Simulation summary

At the AM05 level, AgAuCd₂Pb₂ (F222) (remark: without LO-TO splitting) shows a highest optical phonon frequency at Γ of 181 cm⁻¹. At the DFT-PBE level, AlN (P6₃/mmc) (remark: without LO-TO splitting) shows a highest optical phonon frequency at Γ of 775 cm⁻¹. In experiments on AlN (F-43m), the highest zone-centre phonon is 646 cm⁻¹ (film, infrared spectroscopic ellipsometry). According to PET-OMat-S (machine-learned potential), AlAsInSb (Pmm2) (remark: without LO-TO splitting) has a highest optical phonon frequency at Γ of 313 cm⁻¹. At the PET-OMAD-S (machine-learned potential) level, Al₂Ga₃N₆Y (P3m1) (remark: without LO-TO splitting) shows a highest optical phonon frequency at Γ of 752 cm⁻¹. At the MACE-MPA-0 (machine-learned potential) level, Co₃Fe₂Pt₃ (R3m) (remark: without LO-TO splitting) shows a highest optical phonon frequency at Γ of 220 cm⁻¹. At the PBE+D3(BJ) level, ZrPtS4 (P2/m) (remark: without LO-TO splitting) shows a highest optical phonon frequency at Γ of 342 cm⁻¹. At the PET-OMat-S (machine-learned potential) level, K2Hg3Ge2Te8 (C2) (remark: without LO-TO splitting) shows a highest optical phonon frequency at Γ of 224 cm⁻¹. At the r²SCAN+D3(BJ) level, Ag₂K₂SeTe (P4mm) (remark: without LO-TO splitting) shows a highest optical phonon frequency at Γ of 149 cm⁻¹. At the PET-OMAD-S (machine-learned potential) level, CN₃Nb₂Ta₂ (I4/mmm) (remark: without LO-TO splitting) shows a highest optical phonon frequency at Γ of 710 cm⁻¹. According to PET-MAD-S 1.6 (machine-learned potential), AlInSb₂ (P3m1) ([11-20] axis strained uniaxially by +0.75%) (remark: without LO-TO splitting) has a highest optical phonon frequency at Γ of 310 cm⁻¹. At the rev-vdW-DF2 level, hexagonal BN ([1-100] axis strained uniaxially by +0.8%) (remark: without LO-TO splitting) shows a highest optical phonon frequency at Γ of 1335 cm⁻¹. Experimentally, unstrained BN (hexagonal, P63/mmc) has a highest zone-centre phonon of 1370 cm⁻¹ (Lorentz oscillator parameters from literature infrared data). According to DFT-PBE, STeZn₂ (P-4m2) (-3% (001) biaxial strain, out-of-plane dimension fixed) (remark: without LO-TO splitting) has a highest optical phonon frequency at Γ of 273 cm⁻¹.